Task: estimate the SevenNet-l3i5 (machine-learned potential) result for Ba2CuTe3 (P-6).
Answer: elastic stiffness coefficient c11 33.32 GPa, elastic stiffness coefficient c12 38.96 GPa, elastic stiffness coefficient c13 17.46 GPa, elastic stiffness coefficient c33 18.49 GPa and elastic stiffness coefficient c44 -0.30 GPa

Task: estimate the r²SCAN+D4 result for AsIn (+1.5% [111] uniaxial strain) (remark: doubtful: the gap is so narrow that the bands may be crossed or inverted).
Answer: theoretical min. direct gap 0.051 eV
Experiment gives unstrained AsIn (cubic, F-43m) a band gap of 0.35 eV (293 K).

Task: estimate the MACE-MPA-0 (machine-learned potential) result for CoFe (Pmm2) (biaxially strained by -2% in the (001) plane).
Answer: E_strained − E_unstrained 12.01 meV atom⁻¹ and average of the two in-plane principal stresses (tension taken as positive) -8.614 GPa

Q: What does WC give for CoMnO2 (R-3m)?
A: The total magnetic moment per atom is 0.5 Bohr magnetons per atom.

Task: estimate the PBEsol result for B2CoPt (P21/m) (remark: doubtful: it includes the strain energy of another functional's geometry).
Answer: E_f -0.1 eV atom⁻¹

Q: What does GW (G0W0@PBE) give for rocksalt CsF?
A: The theoretical min. direct gap is 8.615 eV.

Task: estimate the rev-vdW-DF2 result for AlBP2 (C2/m).
Answer: density of states N(E) averaged over approximately EF ± 0.4 eV 0.086 states/eV per atom

Q: What does LDA give for CdI2-type I2Mg (biaxially strained by +2% in the (0001) plane)?
A: The atomic volume is 32 Å³/atom.
In experiments on unstrained I2Mg (P-3m1), the volume is 34.18 Å³/atom (150 K, diffraction).